KCoP3O9 (P-6c2): theory against experiment

Volume
- lab: 13.25 Å³/atom (298 K, diffraction)
- calculated, r2SCAN+U: 13.4 Å³/atom